Computed values

According to r2SCAN, As2EuOs2 in I4/mmm, No. 139 has a maximum local magnetic moment of 6.83 Bohr magnetons, a magnetisation μ0M of 0.83 T, an absolute spin polarisation at the Fermi level of 36 % and an energy change from FM to the most stable non-FM ordering of 11 meV per magnetic atom.
At the r2SCAN level, Mn2Ni4AlGe in P4/mmm shows a magnetic moment per atom of 1.13 μB per atom.
At the r2SCAN+rVV10 level, AlGaTe4Zn in I-4, No. 82 shows a magnetic moment per atom of 0.00 μB per atom.
According to r2SCAN+U+rVV10, VBr4 in Cmc21 has a ρ_calc of 3.69 g/cm^3.
According to r2SCAN+rVV10, CsPt2Se3 in R-3m, No. 166 has a magnetic moment per atom of 0.00 μB per atom.
According to r2SCAN+U, Fe2LiNaO4 in P4_122, No. 91 has a maximum local magnetic moment of 3.98 Bohr magnetons, a magnetisation μ0M of 0.00 T and an energy change from FM to the most stable non-FM ordering of -1 meV per magnetic atom.
According to HSE06, Cl3I3Sc4 in Cm, No. 8 has a calculated lowest direct bandgap of 1.07 eV.
According to r2SCAN, F4MgNa2 in Fd-3m, No. 227 has a calculated band gap Eg of 7.24 eV.
Measurements on CuRbSe3Zr (Cmcm) find a band gap of 0.95 eV (diffuse reflectance). According to r2SCAN+rVV10, CuRbSe3Zr in Cmcm, No. 63 has a calculated band gap Eg of 0.48 eV.
At the PBEsol level, Rb2VRh3As4 in Cmme shows a calculated band gap Eg of 0.00 eV.
According to PBE, Ba2O8SrV2 in R-3m, No. 166 has a magnetic moment per atom of 0.00 μB per atom.
According to r2SCAN+U, Cd2MnO6U in R3, No. 146 (remark: the magnetic order is undecided) has a magnetic moment per atom of 0.50 μB per atom.